DFT results

B1 PbS by HSE → theoretical band gap 0.8 eV; vs experiment: band gap 0.41 eV (powder, diffuse reflectance)